First-principles data

Calculations on hcp Ni (P63/mmc) with DFT-LDA yield a density of states N(E) averaged over approximately EF ± 0.2 eV of 1.888 states/eV per atom, an average band velocity magnitude at EF of 2.255 10⁵ m/s, a spin polarization around the Fermi energy of -83.26 %, a maximum spin magnetic moment on a single atom of 0.647 μB and an energy relative to fcc of 27.09 meV/atom. Experimentally, Ni (Fm-3m) has an ordered moment of 0.62 μB (for Ni, neutron scattering).
With DFT (PBEsol), we obtain for NbHf2TiSi4 (Pmmm, No. 47) (+3.6% shear deformation between [010] and [001]) a density of states N(E) averaged over approximately EF ± 0.2 eV of 0.524 states/eV per atom, an E(ε) − E(0) of 0.424 meV/atom and a τ of 0.352 GPa.
Calculations on Ga3In2Sb5 (R3m, No. 160) with DFT (PBEsol) yield a density of states N(E) averaged over approximately EF ± 0.2 eV of 0.035 states/eV per atom.
Calculations on Al2PtCo (P4/mmm, No. 123) with DFT (PBE) yield a density of states N(E) averaged over approximately EF ± 0.2 eV of 0.344 states/eV per atom, an average band velocity magnitude at EF of 6.454 10⁵ m/s, a spin polarization around the Fermi energy of 23.62 % and a maximum spin magnetic moment on a single atom of 0.781 μB.
Calculations on Si2CGe (Cm, No. 8) (biaxially strained by -1% in the (001) plane) with GFN1-xTB (tight binding) yield a density of states N(E) averaged over approximately EF ± 0.2 eV of 0.346 states/eV per atom, an E(ε) − E(0) of 1.135 meV/atom and a mean biaxial stress (tension positive) of -1.139 GPa.
Calculations on HfZr2S6 (Immm) with DFT-LDA yield a density of states N(E) averaged over approximately EF ± 0.2 eV of 0.232 states/eV per atom.
With DFT (PBEsol), we obtain for a free-standing 2D crystal of MoTaS4 a density of states N(E) averaged over approximately EF ± 0.2 eV of 0.441 states/eV per atom.
Calculations on GeSi3C3Sn (Cm, No. 8) with DFT (PBE) yield a density of states N(E) averaged over approximately EF ± 0.2 eV of 0.126 states/eV per atom.
Calculations on ScB3N4 (Pmm2, No. 25) with PBE+D3(BJ) yield a density of states N(E) averaged over approximately EF ± 0.2 eV of 0.136 states/eV per atom.
Calculations on PtZr (Pm-3m) with DFT (PBE) yield a density of states N(E) averaged over approximately EF ± 0.2 eV of 1.055 states/eV per atom and an average band velocity magnitude at EF of 5.361 10⁵ m/s.
Calculations on PVO4 (Cmmm, No. 65) with DFT (PBEsol) (remark: not the ground state) yield a density of states N(E) averaged over approximately EF ± 0.2 eV of 0.375 states/eV per atom, a spin polarization around the Fermi energy of 80.00 %, a G_VRH of 151.0 GPa and a modulus of elasticity (Hill average) of 380.4 GPa.
With DFT (PBEsol), we obtain for PbGe (F-43m, No. 216) a density of states N(E) averaged over approximately EF ± 0.2 eV of 0.172 states/eV per atom and an average band velocity magnitude at EF of 8.294 10⁵ m/s.